Q: What does GFN1-xTB (tight binding) give for Pb3SeTe2 (P-3m1) (at 2 GPa)?
A: The V/N is 28 Å³/atom.

Q: What does PET-OMAD-S (machine-learned potential) give for wurtzite Si<sub>0.5</sub>Ge<sub>0.5</sub>?
A: The total energy with respect to the I-4m2 structure is -201.0 meV atom⁻¹.

Q: What does DFT (PBEsol) give for ordered Ge<sub>0.25</sub>Si<sub>0.75</sub>O<sub>2</sub> (C2) ((001) biaxial strain, ε = -1.5%)?
A: The V/N is 14 Å³/atom.

Task: estimate the HSE06@PBE result for Al<sub>3</sub>B<sub>4</sub>N<sub>7</sub> (Cm) (under 2 GPa pressure).
Answer: theoretical electronic band gap 4.0 eV

Q: What does SevenNet-l3i5 (machine-learned potential) give for CaCuSnO<sub>4</sub> (I4mm)?
A: The lowest optical-branch frequency at the BZ center (negative for an imaginary mode) is -111.9 cm^-1.

Task: estimate the r2SCAN meta-GGA result for TiMnO<sub>4</sub> (Pmn2<sub>1</sub>) (remark: not the ground state).
Answer: magnetization M 0.5 Bohr magnetons per atom

Task: estimate the DFT-LDA result for MgBi<sub>2</sub>TiO<sub>6</sub> (R3).
Answer: cell parameter a 5.523 angstrom, unit-cell parameter c 13.64 angstrom, density 8.104 g/cm^3, mean nearest-neighbor separation 2.020 angstrom, d<sub>min</sub>(O–first shell) 1.881 angstrom and longest O bond length in the first coordination shell 2.378 angstrom

Q: What does DFT (PBEsol) give for CoNi2RhAl4 (Pmmm)?
A: The V/N is 12 Å³/atom.

Task: estimate the DFT (PBE) result for Sc3Ga2N5 (R-3m).
Answer: E<sub>f</sub> -1.1 eV per atom

Task: estimate the PBEsol+U result for ordered Sn<sub>0.5</sub>Ge<sub>0.5</sub>O<sub>2</sub> (Cmmm).
Answer: incompressibility 218 GPa

Task: estimate the DFT (PBEsol) result for ThTi<sub>2</sub>O<sub>6</sub> (C2/m).
Answer: E<sub>f</sub> -3.4 eV per atom
In the lab, it shows a formation enthalpy of -3097 kJ/mol (298 K, oxide melt drop solution calorimetry).

Task: estimate the mBJ result for Pb<sub>2</sub>SnTiO<sub>6</sub> (P4/mmm).
Answer: theoretical lowest direct band-gap energy E<sub>dir</sub> 2.472 eV